[PET-MAD-S 1.6 (machine-learned potential)] InAuPtSn (P3m1): E_f = -0.4 eV/atom
[GFN1-xTB (tight binding)] B2NP (P-4m2), uniaxial [001] strain of +1%: calculated electronic band gap = 2.7 eV
[PBEsol] Al3BN4 (Cm): calculated electronic band gap = 3.9 eV
[PBEsol] MoSi2-type PdTi2: wavenumber of the lowest-lying optical phonon at the Brillouin zone centre (negative if imaginary) = 157.0 cm⁻¹, phonon-limited in-plane resistivity ρab at 300 K = 13.87 μΩ·cm, phonon-limited resistivity along the c axis at 300 K = 17.96 μΩ·cm, EPC constant λ = 0.284, mean free path of electrons at 300 K = 7.986 nm
[PBEsol on HSE06 bands+SOC] C2GeSi (P-6m2), strained +1.5% in shear between [11-20] and [0001]: electron mobility averaged over all directions at 300 K = 158.2 cm² V⁻¹ s⁻¹, μp at 300 K (isotropic average) = 49.80 cm² V⁻¹ s⁻¹
[PBEsol] zinc-blende InAs (F-43m): lattice constant a = 6.090 Å, density ρ = 5.579 g/cm³, ⟨dNN⟩ = 2.637 Å, average distance between As and its 4 nearest neighbours = 2.637 Å [expt.: a = 6.059 Å (cubic, 300 K), density = 5.67 g/cm³ (zincblende, 300 K)]
[PBEsol] AlIn2NP2 (Imm2): bulk elastic modulus = 91 GPa
[PET-OMat-S (machine-learned potential)] BIn2P3 (I-4m2) (remark: without LO-TO splitting): ω_max(Γ) = 585 cm⁻¹
[PBEsol] LaMgBN (P4/nmm): atomic volume = 15 Å^3/atom
[PBEsol] zircon lutetium orthovanadate (remark: without LO-TO splitting): ω_max(Γ) = 905 cm⁻¹ [expt.: highest zone-centre phonon = 899 cm⁻¹ (Raman)]
[PBEsol] rock-salt ScN (Fm-3m), -2.4% biaxial strain in the (001) plane: density of electronic states g(E) within roughly 0.2 eV on either side of the Fermi level = 0.034 states/eV per atom, energy relative to the unstrained structure = 21.14 meV/atom, avg. in-plane stress (+ = tension) = -13.42 GPa
[PBEsol] cubic niobium carbide (remark: without LO-TO splitting): ω_max(Γ) = 543 cm⁻¹ [expt.: zone-centre TO phonon = 17 THz (zone-centre optical mode, TO and LO not distinguished)]